First-principles data

We ran PBEsol on the (110) surface of rock-salt InN (space group Fm-3m) (11.5 Å film) and found that its surface energy per unit area is 1.68 J/m2.
When NbTaNa₂O₆ (space group Fm3̄m, #225) is calculated with PBEsol, the bulk modulus B is 201 GPa.
When face-centered cubic metallic silver is calculated with PBEsol, the D(E) averaged from about 0.4 eV below to about 0.4 eV above E_F is 0.277 states/eV per atom.
We ran PET-OMat-S (machine-learned potential) on TaZrLi (space group P6₃/mmc, #194) and found that its atomic volume is 18.0 Å³/atom.
We ran PBE on cubic dirubidium selenide and found that its mean clamped-ion dielectric constant is 3.337, its mean long-wavelength refractive index is 1.827 and its n_e − n_o is 0.000.
We ran r2SCAN on Zn₂HgCdS₄(112̄0) surface (space group P3m1, #156) (9.8 Å thick film) and found that its calculated direct gap E_g,dir is 1.980 eV.
When Zn₂HgTe₃(112̄0) surface (space group P3m1, #156) (8.8 Å thick film) is calculated with HSE06@PBE, the CBM depth below vacuum is 3.51 eV.
We ran revPBE on neutral In on the Ga site (InGa) in GaInO₃ (space group R3̄, #148) (40 atoms/cell) and found that its calculated maximum gap around the Fermi energy is 1.576 eV and its calculated HOMO-LUMO gap is 1.576 eV. In the lab, undoped GaInO3 (β-Ga2O3 type, C2/m) shows a band gap of 3.3 eV (approximate).
We ran PET-OMAD-S (machine-learned potential) on TiHfC₂(010) surface (space group Pmmn, #59) (4.5 Å thick film) and found that its surface energy per unit area is 1.89 J/m2.
We ran PET-OMat-S+D3(BJ) (machine-learned potential) on Mo2WSe3Te3 (space group Cm) and found that its bulk modulus B is 51 GPa.
When rutile-type zirconium(IV) oxide (space group P4₂/mnm, #136) is calculated with RPBE (remark: doubtful: it includes the strain energy of another functional's geometry), the ΔE_f is -3.23 eV per atom. In experiments on ZrO2 (phase not stated), the formation enthalpy is -1080 kJ/mol (298 K).
We ran vdW-DF-cx on P substituting for S (site 3 of 5) in Zn6S5Se (space group P3m1) (1 in 20) (remark: doubtful: it includes the strain energy of another functional's geometry) and found that its substitution energy E_sub is 2.46 eV.
We ran PBE on BiSbTe(112̄0) surface (space group P3m1, #156) (4.4 Å thick film) (remark: doubtful: it includes the strain energy of another functional's geometry) and found that its surface energy per unit area is 0.24 J/m2.
We ran PBEsol on Hf2SiGe3N8 (space group Cm) and found that its atomic volume is 10.9 Å³/atom.
We ran PBE on the neutral Pd self-interstitial (Pdᵢ) in L12 Au₃Pd (space group Pm3̄m, #221) (Au-rich environment, 32 atoms per supercell) and found that its formation enthalpy is 4.03 eV.
When Zn₂CdMgO₄ (space group Cm, #8) is calculated with PBEsol, the bulk modulus B is 125 GPa.
When NbTaLi₂O₆ (space group Fm3̄m, #225) is calculated with MS2 (remark: doubtful: it includes the strain energy of another functional's geometry), the ΔE_f is -2.49 eV per atom.
When Ru₂WTi(110) surface (space group P4/mmm, #123) (10.4 Å thick film) is calculated with LDA (remark: doubtful: it includes the strain energy of another functional's geometry), the surface energy per unit area is 2.88 J/m2.
We ran LDA on HfGeSi₄N₈ (space group Pm, #6) and found that its atomic volume is 11.5 Å³/atom.
We ran PBEsol on Pb₃SnC₂Ge₂ (space group R3m, #160) (remark: doubtful: the cell and its end members may not have kept one structure) and found that its alloy formation enthalpy from the R3m parent compounds Pb₂CGe and Sn₂CGe is -40.09 meV/atom.
When Al₂InSb₃ (space group P1, #1) is calculated with PBE+D3(BJ), the calculated maximum gap around the Fermi energy is 0.780 eV and the calculated HOMO-LUMO gap is 0.780 eV.
When monoclinic GaAlO₃(100) surface (20.9 Å thick film) is calculated with GLLB-SC, the calculated bandgap is 5.30 eV. As measured, GaAlO3 (alloy, R-3c) has a band gap of 6.45 eV (film, XPS energy-loss onset).
When Ga₂In₂PAs₃(112̄0) surface (space group R3m, #160) (8.2 Å thick film) is calculated with LDA, the average nearest-neighbor distance ⟨d_NN⟩ is 2.437 Å, the film thickness t from the outermost nuclear positions is 7.027 Å and the smallest interatomic separation is 2.331 Å.
When Al₂Zn (space group P3̄m1, #164) (biaxially strained by -3% in the (0001) plane ({111} in cubic notation)) is calculated with PBE, the D(E) averaged from about 0.4 eV below to about 0.4 eV above E_F is 0.357 states/eV per atom.
When a neutral vacant Bi site (VBi) in alpha-bismuth iron oxide (30 atoms/cell) is calculated with r2SCAN, the total spin magnetic moment of the cell is 1 Bohr magnetons and the largest atomic spin magnetic moment is 3.719 Bohr magnetons.
When Bi₂In₂Ca₅Sr₃ (space group Fmm2, #42) is calculated with PET-OMat-S (machine-learned potential), the Hill-averaged shear modulus G_H is 12.19 GPa, the Young's modulus (Voigt–Reuss–Hill average) is 31.52 GPa, the highest Γ-point phonon frequency of the simulation cell is 194.4 cm⁻¹, the alloy formation enthalpy from the P4mm parent compounds Ca₄InBi and Sr₄InBi is -16.87 meV/atom, the Poisson's ratio (Hill) is 0.292 and the longitudinal acoustic velocity (polycrystalline average) is 3.158 km/s.
We ran GFN1-xTB (tight binding) on SnC₂Si₉ (space group Cm, #8) and found that its D(E) averaged from about 0.4 eV below to about 0.4 eV above E_F is 0.322 states/eV per atom.
When AlInCu(110) surface (space group Fmmm, #69) (4.4 Å thick film) is calculated with PBEsol, the surface energy per unit area is 1.04 J/m2.
We ran SCAN on a 2D sheet of TiCl₃ (titanous chloride) and found that its CBM depth below vacuum is 5.08 eV.
We ran PBEsol on a neutral Bi vacancy in Bi2O2Se (space group I4/mmm) (25-atom cell) (remark: doubtful: the moment doesn't fit the electron count, so bands are partly filled on this k-mesh) and found that its total spin magnetic moment of the cell is 1.37 Bohr magnetons and its largest atomic spin magnetic moment is 0.143 Bohr magnetons.
We ran r2SCAN+D3(BJ) on 2H-WSSe (space group P63mc) and found that its cell parameter a is 3.233 Å, its unit-cell edge length c is 12.71 Å, its density is 8.513 g/cc, its average nearest-neighbor distance ⟨d_NN⟩ is 2.449 Å and its mean layer spacing is 6.356 Å.
We ran optB86b-vdW on the (001) surface of B-Ta2O5 (space group C2/c) (13.4 Å film) and found that its VBM depth below vacuum is 8.55 eV.